First-principles data

- FeCo4Cu3 in Pmmm, +1% biaxial strain in the (100) plane: DFT-PBEsol lattice constant a 3.448 Å, lattice constant b 3.613 Å, lattice constant c 7.015 Å, density 9.163 g/cm³, mean distance to the nearest neighbour 2.456 Å, shortest distance from Fe to its first shell of neighbours 2.465 Å
- Sr2HfPbO6 in R3: DFT-PBEsol elastic constant C33 158.7 GPa, elastic constant C44 30.34 GPa, Poisson's ratio (Hill average) 0.348, longitudinal speed of sound in a polycrystal 5.023 km/s, transverse speed of sound in a polycrystal 2.426 km/s, elastic Debye temperature 336.1 K
- ordered In0.8Ga0.2N in I-4, (001)-plane biaxial strain: +2.4%: SOGGA11 computed band gap 0.00 eV [lab value: In0.8Ga0.2N (alloy, P63mc): band gap 0.98 eV (film, 10 K, photoluminescence)]
- ordered In0.5Al0.5S in Ima2: OFR2 (remark: doubtful: it includes the strain energy of another functional's geometry) energy relative to the I4/mcm structure 73.31 meV/atom
- ZrSnSe2Te2 in P-3m1: r2SCAN+D3(BJ) volume 29.2 Å³ per atom
- CsOsF6 in R-3m, uniaxially strained by +0.5% along [1-100]: OFR2 (remark: doubtful) mean electron effective mass 5.80 electron masses
- ordered CdSn0.5Ge0.5As2 in Ama2: vdW-DF-cx (remark: doubtful: it includes the strain energy of another functional's geometry) formation energy 0.01 eV per atom
- Sr4Pd2Au in R3m, R3m configuration, 50% heteroatomic pairs: DFT-r2SCAN density 5.949 g/cm³, mean distance to the nearest neighbour 3.207 Å
- Ti4MoRu3 in P4/mmm: DFT-PBEsol formation energy -0.58 eV per atom
- Ta3MoN2 in P3m1, (0001)-plane biaxial strain: +3%: optB88-vdW density of states within about 0.2 eV of the Fermi level 0.512 states/eV per atom
- Hf2SnO in Cc: DFT (LDA) density of states within about 0.2 eV of the Fermi level 0.275 states/eV per atom
- ZrSnSSe3, 2D slab, ΔL/L0 = +2% along the in-plane direction orthogonal to a shortest lattice vector, other dimensions clamped: DFT-r2SCAN mean distance to the nearest neighbour 2.577 Å, height between the outermost atoms 3.133 Å, shortest distance from Sn to its first shell of neighbours 2.590 Å, longest distance from Sn to its first shell of neighbours 3.264 Å
- ordered Sn2HgS1.5Te1.5 in Pm, under 1 GPa pressure: r2SCAN+rVV10 hole mass (harmonic mean over directions) 0.368 m_e
- C6Cl4F8N2O6 in P-1: DFT-r2SCAN (remark: doubtful) hole mass (harmonic mean over directions) 2.658 m_e
- Mo2IrCo5 in Amm2: DFT-r2SCAN (remark: doubtful: two programs disagree under PBEsol) refractive index at 589 nm 5.646, extinction coefficient at 589 nm 5.096, extinction coefficient at 193 nm 2.421
- La4Ti3O12 in R-3, applied [11-20]–[1-100] shear of +5.4%: DFT-HSE06 computed band gap 4.38 eV [lab value: La4Ti3O12 (R-3): optical gap 3.9 eV (at an unstated temperature, from a diffuse-reflectance Tauc plot, on a powder)]
- Mg5HgSTe5 in Pmm2, with the lattice vectors of Cd5HgSTe5: DFT-HSE06 mean distance to the nearest neighbour 2.772 Å, mean distance from the Mg site to its 4 nearest neighbours 2.782 Å
- ZrGa2-type TiAl2: DFT (LDA) density of states within about 0.2 eV of the Fermi level 0.436 states/eV per atom
- K2ThCu2S4 in C2/m: SG4 computed band gap 1.12 eV [lab value: optical gap 2.17 eV (at an unstated temperature, by optical spectroscopy)]
- Cd2HgZnS4 in Pm, +3% biaxial strain in the (001) plane: DFT (LDA) volume 23.6 Å³ per atom
- GaSCl in P3m1: HSE06+BSE refractive index at 589 nm with excitons 2.231
- Tl3Bi in P6_3/mmc: mBEEF (remark: doubtful: it includes the strain energy of another functional's geometry) formation energy 0.02 eV per atom
- C14H10In2Cl4O4 in P-1: r2SCAN+D4 (remark: doubtful) mean electron effective mass 3.93 electron masses
- HfNbZrS6 in R3: r2SCAN+rVV10 density of states within about 0.2 eV of the Fermi level 0.486 states/eV per atom, shear modulus (Hill average) 28.52 GPa, Young's modulus (Hill average) 69.48 GPa, elastic constant C11 150.6 GPa, elastic constant C12 30.95 GPa, elastic constant C13 9.05 GPa
- PdPtNiTe6 in P312: PBEsol+DMFT largest lasting moment of a d shell in the paramagnet 0.109 μB, largest instantaneous moment of a d shell 1.014 μB, mass enhancement of the quasiparticles 1.084
- Hf2FeIn in P4/mmm: r2SCAN+SOC density of states within about 0.2 eV of the Fermi level 0.784 states/eV per atom
- C18H10Br2N2O4 in P2_1/c, under 2 GPa pressure: r2SCAN+D3(BJ) (remark: doubtful: the cell's symmetry or starting geometry may have kept it from a lower structure; without LO-TO splitting) highest zone-center phonon frequency 3253 cm⁻¹
- CsAgCdS2 in I-4m2: DFT-HSE06 computed smallest direct gap 2.048 eV, median energy of the optical transitions 7.085 eV [lab value: CsAgCdS2 (alloy, I4/mmm): band gap 2.42 eV (diffuse reflectance)]
- Ti2Ag2ZnF14 in C2/m: DFT-r2SCAN (remark: doubtful: the gap is so narrow that the bands may be inverted) mean electron effective mass 1.55 electron masses
- TiAlBr6 in R-3: PET-OMat-S (machine-learned potential) volume 26.9 Å³ per atom
- Li2SiF6 in P321, with the lattice vectors of Li2GeF6: DFT-HSE06 computed smallest direct gap 10.62 eV
- Al5GaP5As in Pmm2: DFT-r2SCAN mean electron effective mass 0.32 electron masses